PBEsol run on Au2In3Sb (R3m) finished: E_f = -0.18 eV/atom
PBEsol run on GaAlAsSb (R3m), -2% uniaxial strain along [0001] finished: frequency of the lowest Γ-point optical mode (negative values denote imaginary frequencies) = 49.18 cm-1
PBEsol run on rock-salt PbTe (Fm-3m) finished: crystal density = 8.315 g/cm3, average nearest-neighbor distance = 3.221 Å, lattice parameter along the a axis = 6.443 Å, mean bond length between the Pb site and its 6 nearest neighbours = 3.221 Å; vs experiment: density 8.2 g/cm³ (altaite), a = 6.44 Å (300 K)
PBE run on Ag2O3 (Fdd2), +2.4% uniaxial strain along [001] finished: average volume per atom = 13.3 Å^3/atom; vs experiment: unstrained Ag2O3 (Fdd2): volume 12.36 Å³/atom (diffraction)